Calculated properties

We ran PBE+D3(BJ) on RbGeBr₂I (#123) (remark: doubtful: the gap is so narrow that the bands may be inverted) and found that its electron effective mass is 0.05 electron masses.
When high-temperature tetragonal NbPO₅ is calculated with DFT (PBE), the electron effective mass is 1.72 electron masses.
We ran revTPSS on a sheet of WMoO6 (+1.5% uniaxial strain along a shortest lattice vector, other dimensions held) and found that its electron effective mass is 0.53 electron masses.
When ZnSe (zinc selenide) (#160) (+0.5% biaxial strain parallel to (0001)) is calculated with DFT (PBEsol), the electron effective mass is 0.09 electron masses. Measurements on unstrained ZnSe (zincblende, F-43m) find an electron mass of 0.17 m_e (300 K, density-of-states).
When cubic SrTiO₃ (#221) (uniaxial strain ∥ [001]: +2%) is calculated with vdW-DF, the electron effective mass is 0.62 electron masses. In the lab, SrTiO3 (Pm-3m) shows an electron mass of 1.5 mₑ (a cyclotron mass, at a low temperature, by quantum oscillations, on electron-doped single crystals).
We ran DFT (PBEsol) on NaLiBa₂As₂ (sodium lithium barium arsenide) (#189) and found that its electron effective mass is 0.18 electron masses.
When GeSi₇C₈ (#156) (uniaxial strain ∥ [0001]: +1%) is calculated with DFT (PBEsol), the electron effective mass is 0.36 electron masses.
When SnSi₇C₈ (#156) is calculated with GFN1-xTB (tight binding), the electron effective mass is 0.76 electron masses.
We ran PBE+D3(BJ) on 1T-HfS₂ (uniaxial strain ∥ [1-100]: -1%) (remark: doubtful) and found that its electron effective mass is 0.52 electron masses.
We ran rVV10 on ottemannite Sn₂S₃ (+1% biaxial strain parallel to (010)) (remark: doubtful) and found that its electron effective mass is 0.81 electron masses.
When Pb₄Ta₂O₉ (lead tantalum oxide) (#164) is calculated with DFT (PBE), the electron effective mass is 0.60 electron masses.
When ScInN₂ (scandium indium nitride) (#166) is calculated with LDA (VWN), the electron effective mass is 0.70 electron masses.
When MgHfO₃ (magnesium hafnium oxide) (#64) is calculated with LDA+U, the electron effective mass is 0.56 electron masses.
We ran AM05 on NaI (Fm-3m) (+1% biaxial strain in the (111) plane, other dimensions held) and found that its electron effective mass is 0.28 electron masses.
We ran GLLB-SC on AlBN₂ (#25) (at 4.5 gigapascals) and found that its electron effective mass is 0.47 electron masses.
When B3Sb2As (Imm2) is calculated with DFT (r2SCAN), the electron effective mass is 0.30 electron masses.
When Ga₂AlBAs₄ (#6) (uniaxial strain ∥ [100]: +0.75%) is calculated with DFT (PBE), the electron effective mass is 0.20 electron masses.
We ran TPSS on Cs3SbAsI9 (P3m1) and found that its electron effective mass is 0.34 electron masses.
We ran r²SCAN+D4 on BiBr (C2/m) (on the lattice of BiI) and found that its electron effective mass is 0.25 electron masses.
When alpha-quartz SiO2 (P3221) is calculated with PBE+D3(BJ), the electron effective mass is 0.49 electron masses. When SiO2 (amorphous) is measured, the electron mass is 0.5 m_e (film, tunnelling effective mass, thermally grown thin oxide, Fowler-Nordheim tunnelling).
When Ge₇Si₃ (#160) is calculated with DFT (PBEsol) (remark: doubtful), the electron effective mass is 0.04 electron masses.
When ferroelectric orthorhombic HfO₂ (+0.8% biaxial strain parallel to (010)) is calculated with WC, the electron effective mass is 1.81 electron masses.
We ran DFT (PBE) on LuInGa₂O₆ (lutetium indium gallium oxide) (#8) and found that its electron effective mass is 0.25 electron masses.
We ran GLLB-SC on Ga₂SeS (#187) (-3.6% (0001) biaxial strain, out-of-plane dimension fixed) (remark: doubtful) and found that its electron effective mass is 0.46 electron masses.
We ran DFT (r2SCAN) on 4H-SiC (-2.4% biaxial strain parallel to (0001)) and found that its electron effective mass is 0.34 electron masses. In the lab, unstrained SiC (4H, P63mc) shows an electron mass of 0.36 m_e (300 K).
We ran DFT (PBE) on Ga₃AlO₆ (gallium aluminum oxide) (#8) (uniaxial [001] strain of +1.5%, laterally clamped) and found that its electron effective mass is 0.26 electron masses.
We ran AM05 on RbSbF₆ (#148) (-1.2% biaxial strain parallel to (10-10)) and found that its electron effective mass is 1.02 electron masses.
When HfMoO5 (Pmn21) is calculated with DFT (PBE), the electron effective mass is 1.09 electron masses.
We ran DFT (PBE) on PbSrTi₂O₆ (lead strontium titanium oxide) (#38) (lattice fixed to that of BaSrTi₂O₆) and found that its electron effective mass is 0.76 electron masses.
We ran WC on GaBP₂ (#160) and found that its electron effective mass is 0.32 electron masses.
We ran DFT (PBE) on PbCdS2 (R3m) and found that its electron effective mass is 0.74 electron masses.
When Ba₃HfZr₂O₉ (barium hafnium zirconium oxide) (#65) is calculated with DFT-LDA, the electron effective mass is 0.47 electron masses.